{"formula": "AlCNbSi", "sg": "No. 160", "xc": "SevenNet-l3i5 (machine-learned potential)", "remark": "doubtful: it relaxed to a cell whose proportions differ from the given one's by over 8%", "volume [Å³/atom]": 13.2}
{"formula": "Ca6Mg17Mn6", "sg": "Fm-3m", "xc": "DFT (PBE)", "volume [Å³/atom]": 24.1}
{"formula": "BN2Sb", "sg": "No. 160", "xc": "HSEsol+SOC", "computed band gap [eV]": 0.00}
{"formula": "RbTiSSe", "sg": "Pmm2", "xc": "PET-OMat-S (machine-learned potential)", "remark": "without LO-TO splitting", "top optical phonon [cm-1]": 312}
{"formula": "Be5Zr", "sg": "No. 191", "xc": "vdW-DF-cx", "density of states within about 0.2 eV of the Fermi level [states/eV per atom]": 0.257}
{"formula": "CaY2SnS6", "sg": "P-6m2", "xc": "PW91", "remark": "doubtful: it includes the strain energy of another functional's geometry", "energy of formation [eV/atom]": -1.40}
{"formula": "AsBi2O8V", "sg": "No. 82", "case": "under biaxial strain of +1.6% in the (110) plane", "xc": "DFT (PBEsol)", "remark": "doubtful", "mean electron mass [m_e]": 2.42}
{"formula": "Nb2O5", "sg": "No. 55", "xc": "DFT (PBEsol)", "computed smallest direct gap [eV]": 2.524, "experiment": "Nb2O5 (orthorhombic T-phase, Pbam): band gap 3.42 eV (powder, UV-vis spectroscopy)"}
{"formula": "C6Si5Sn", "sg": "No. 156", "xc": "PET-OMat-S (machine-learned potential)", "bulk modulus [GPa]": 183}
{"formula": "Pt3Se5Te", "sg": "No. 8", "case": "under biaxial strain of +1.6% in the (010) plane, other dimensions fixed", "xc": "PBE+D3(BJ)", "mean distance to the nearest neighbour [Å]": 2.556, "shortest distance from Te to its first shell of neighbours [Å]": 2.646, "longest distance from Te to its first shell of neighbours [Å]": 2.671}
{"formula": "Cs4S4Sn", "sg": "No. 215", "case": "under biaxial strain of +3.6% in the (001) plane, other dimensions fixed", "xc": "DFT (PBE)", "computed smallest direct gap [eV]": 2.233}
{"formula": "WMoO6", "sg": "P4mm", "xc": "r2SCAN meta-GGA", "remark": "doubtful", "mean electron mass [m_e]": 0.24}
{"formula": "Au2Th", "sg": "No. 191", "case": "at p = 4.5 GPa", "xc": "r2SCAN meta-GGA", "remark": "without LO-TO splitting", "top optical phonon [cm-1]": 152}
{"formula": "Zn4SSe2Te", "sg": "I-4", "xc": "HSE06@PBE", "computed band gap [eV]": 2.07}
{"formula": "F4FeRb", "sg": "No. 123", "case": "under biaxial strain of +2% in the (001) plane", "xc": "r2SCAN meta-GGA", "remark": "doubtful: the result may have an error that comes from the set-up or the analysis", "largest spin moment on one atom [μB]": 3.932}
{"formula": "Ti3SiO8", "sg": "R-3", "xc": "DFT (PBEsol)", "volume [Å³/atom]": 8.9}
{"formula": "ordered Al0.5In0.5GaO3", "sg": "No. 146", "case": "at the lattice parameters of ScInGa2O6", "xc": "DFT (PBE)", "remark": "doubtful", "hole mass (harmonic mean over directions) [m_e]": 1.835}
{"formula": "FeCoPd", "sg": "I4mm", "xc": "MACE-MPA-0 (machine-learned potential)", "remark": "doubtful: it relaxed to a cell whose proportions differ from the given one's by over 8%", "volume [Å³/atom]": 13.0}
{"formula": "O4ScTa", "sg": "No. 115", "case": "at p = 10 GPa", "xc": "DFT (PBE)", "hole mass (harmonic mean over directions) [m_e]": 1.096}
{"formula": "Cu2ZnSiSe4", "sg": "I-42m", "xc": "DFT-LDA", "hole mass (harmonic mean over directions) [m_e]": 0.182}
{"formula": "ordered Sr0.5Ca0.5HfO3", "sg": "No. 123", "xc": "vdW-DF-cx", "mean electron mass [m_e]": 0.48}
{"formula": "CaB2CrO6", "sg": "R-3", "xc": "PBE+U", "largest spin moment on one atom [μB]": 2.170}
{"formula": "ordered InP0.75As0.25", "sg": "No. 166", "xc": "MACE-MPA-0 (machine-learned potential)", "lowest optical phonon at the zone centre (negative if imaginary) [cm⁻¹]": 54.20}
{"formula": "bronze-phase O2Ti", "case": "under biaxial strain of +3% in the (001) plane", "xc": "SevenNet-l3i5 (machine-learned potential)", "volume [Å³/atom]": 12.7, "experiment": "unstrained O2Ti (P42/mnm): volume 10.39 Å³/atom (diffraction)"}